{"formula": "ordered Ta0.5Nb0.5MoP2", "sg": "Amm2", "xc": "PET-OMat-S (machine-learned potential)", "volume [Å³/atom]": 15}
{"formula": "ordered WS0.75Se1.25", "sg": "P3m1", "case": "-1.2% biaxial strain parallel to (0001)", "xc": "r²SCAN+D3(BJ)", "volume [Å³/atom]": 19}
{"formula": "yttrium(III) sulfide", "sg": "Fddd", "xc": "PET-OMAD-S (machine-learned potential)", "volume [Å³/atom]": 25, "observed": "Y2S3 (P21/m): volume 23.57 Å³/atom (293 K, diffraction)"}
{"formula": "Nb2Co", "sg": "I4/mcm", "xc": "optB88-vdW", "volume [Å³/atom]": 16}
{"formula": "Si5C", "sg": "I-4m2", "case": "+0.75% biaxial strain parallel to (001)", "xc": "OFR2", "volume [Å³/atom]": 17}
{"formula": "AlInTe2", "sg": "I222", "xc": "HSE06", "volume [Å³/atom]": 31}
{"formula": "VWIrCu", "sg": "Pmmm", "xc": "HSE06", "volume [Å³/atom]": 14}
{"formula": "NaLuO2", "sg": "P63/mmc", "xc": "PET-OMAD-S (machine-learned potential)", "volume [Å³/atom]": 13}
{"formula": "ZnMg2O3", "sg": "P3m1", "xc": "r2SCAN", "volume [Å³/atom]": 12}
{"formula": "boron nitride", "sg": "P63/mmc", "case": "NiAs-type before relaxation", "xc": "r²SCAN+rVV10", "volume [Å³/atom]": 5, "observed": "BN (F-43m): volume 5.91 Å³/atom (diffraction)"}
{"formula": "magnesia", "case": "under uniaxial strain of +0.5% in the [111] direction", "xc": "WC", "volume [Å³/atom]": 9, "observed": "unstrained MgO (Fm-3m): volume 9.34 Å³/atom (diffraction)"}
{"formula": "Sc2RbF7", "sg": "Cmmm", "xc": "LDA", "volume [Å³/atom]": 13}
{"formula": "TaSiCSn", "sg": "R3m", "xc": "TM", "volume [Å³/atom]": 17}
{"formula": "AgPdO2", "sg": "Pmmm", "case": "+1% biaxial strain parallel to (001)", "xc": "BEEF-vdW", "volume [Å³/atom]": 15}
{"formula": "NbTa5", "sg": "P4/mmm", "xc": "LDA", "volume [Å³/atom]": 17}
{"formula": "InSc2Li", "sg": "Cmcm", "xc": "PBEsol", "volume [Å³/atom]": 21}